Computed values

At the WC level, L12 TaRh$_{3}$ shows a computed bandgap energy of 0.00 eV.
According to HSE06 hybrid DFT, InB6N4P3 (Imm2) has a computed bandgap energy of 0.96 eV.
Experiment gives CuGaO2 (R-3m) a band gap of 2.55 eV (powder, optical absorption). According to WC, delafossite CuGaO2 (R-3m) has a computed bandgap energy of 0.90 eV.
According to HISS, Ba$_{6}$Bi$_{3}$N$_{2}$ (I4/mmm) (under uniaxial strain of +2% in the [110] direction) (remark: doubtful: it relaxed to a cell whose proportions differ from the given one's by over 8%) has a computed bandgap energy of 0.00 eV.
According to PBE0@PBE, SnMg$_{2}$F$_{6}$ (P-62m) (under uniaxial strain of +1% in the [0001] direction) has a computed bandgap energy of 5.98 eV.
According to PBEsol0, Rb$_{3}$NaS$_{2}$ (P-4m2) has a computed bandgap energy of 3.38 eV.
According to HSE06 hybrid DFT, Dy$_{2}$O$_{2}$Se (P-3m1) has a computed bandgap energy of 0.00 eV.
According to PBE0-1/3, chalcopyrite magnesium germanium diarsenide ((100) in-plane biaxial strain of +2.4%, no out-of-plane cell relaxation) has a computed bandgap energy of 2.31 eV.
At the WC level, Ag5Si (C2/m) shows a computed bandgap energy of 0.00 eV.
According to SCAN0, C4H10N4O2 (P21/c) has a computed bandgap energy of 6.81 eV.
In experiments on unstrained BN (hexagonal, P63/mmc), the band gap is 6.5 eV (approximate). According to HSE06@PBE, h-boron nitride (-1.5% equibiaxial strain in (0001)) has a computed bandgap energy of 4.94 eV.
According to HSE06 hybrid DFT, eta-trimanganese dinitride (magnetic moments reversed on every other (100) plane) has a computed bandgap energy of 0.00 eV.